Simulation summary

Experiment gives Sr (Fm-3m) a bulk modulus of 12 GPa. face-centered cubic strontium was studied in r2SCAN, where its B_0 equals 12 GPa. InScN2 (P3m1) was studied in PBEsol, where its B_0 equals 140 GPa. Within PBEsol, Ti3BPb (Pm-3m) is found to have a B_0 of 133 GPa. In the lab, unstrained InP (cubic, F-43m) shows a bulk modulus of 71 GPa. zinc-blende indium phosphide (F-43m, No. 216) ((110)-plane biaxial strain: +2%) was studied in PBEsol, where its B_0 equals 58 GPa. ordered Hf0.5Zr0.5NbN2 (P-6m2, No. 187) was studied in PET-MAD-S 1.6 (machine-learned potential), where its B_0 equals 239 GPa. SiC7 (P-43m) was studied in PET-OMAD-S (machine-learned potential), where its B_0 equals 336 GPa. Within PBEsol, TaVN2 (Pmm2, No. 25) is found to have a B_0 of 348 GPa. HfNbSi2 (R-3m, No. 166) was studied in PBEsol, where its B_0 equals 142 GPa. Within PET-OMat-S (machine-learned potential), CuAl (P63/mmc, No. 194) is found to have a B_0 of 108 GPa. ordered HfTa0.5Nb0.5C2 (P4/mmm, No. 123) was studied in MACE-MPA-0 (machine-learned potential), where its B_0 equals 313 GPa. W3Nb2 (R-3m, No. 166) was studied in PBEsol, where its B_0 equals 262 GPa. GaYN2 (P-4m2, No. 115) was studied in PBEsol, where its B_0 equals 138 GPa. TaMoN (P3m1, No. 156) was studied in PBEsol, where its B_0 equals 283 GPa. B2 RhY (Pm-3m) was studied in PET-OMAD-S (machine-learned potential), where its B_0 equals 110 GPa. Within PBEsol, Na4HF3 (Pm-3m, No. 221) is found to have a B_0 of 43 GPa. LaPb3 (Pm-3m) was studied in PBEsol, where its B_0 equals 55 GPa. When AgCl (rock salt, Fm-3m) at ambient pressure is measured, the bulk modulus is 44.17 GPa (single crystal, from stiffness constants). rock-salt silver chloride (4 GPa) was studied in PBEsol, where its B_0 equals 77 GPa. In experiments on Ge (Fd-3m), the bulk modulus is 75 GPa (diamond, single crystal, adiabatic). germanium-I was studied in PBEsol, where its B_0 equals 67 GPa. Measurements on Li2S (Fm-3m) find a bulk modulus of 52 GPa. antifluorite lithium sulfide was studied in PBE, where its B_0 equals 41 GPa. Within r2SCAN, ZrWN (P3m1, No. 156) is found to have a B_0 of 245 GPa. Heusler LuCu2In was studied in PET-OMAD-S (machine-learned potential), where its B_0 equals 95 GPa. In experiments on Zn (hcp, P63/mmc) at ambient pressure, the bulk modulus is 59.8 GPa. hexagonal close-packed zinc (4 GPa) was studied in PBEsol, where its B_0 equals 103 GPa. Within PBEsol, Cs3RbI4 (Pm-3m) is found to have a B_0 of 10 GPa. Within PBEsol, ScY2GaN4 (R-3m) is found to have a B_0 of 188 GPa. NbRu2Al (P4/mmm, No. 123) was studied in PBEsol, where its B_0 equals 247 GPa. Within PET-OMAD-S (machine-learned potential), MgCdSe2 (R3m) is found to have a B_0 of 49 GPa. Within PET-OMAD-S (machine-learned potential), NaLiS (F-43m, No. 216) is found to have a B_0 of 43 GPa. B2NP (Amm2, No. 38) ([100] axis strained uniaxially by -4.5%) was studied in PBE+D3(BJ), where its B_0 equals 164 GPa. Measurements on GaP (F-43m) find a bulk modulus of 88.7 GPa. Within PBEsol, zinc-blende gallium phosphide (F-43m, No. 216) is found to have a B_0 of 85 GPa. KZnP (P63/mmc, No. 194) was studied in PBEsol, where its B_0 equals 41 GPa. RuIr (P-3m1, No. 164) was studied in PET-OMAD-S (machine-learned potential), where its B_0 equals 348 GPa. Experiment gives TiO2 (anatase, I41/amd) at ambient pressure a bulk modulus of 183 GPa. Within PBEsol, anatase titanium dioxide (2.5 GPa) is found to have a B_0 of 197 GPa.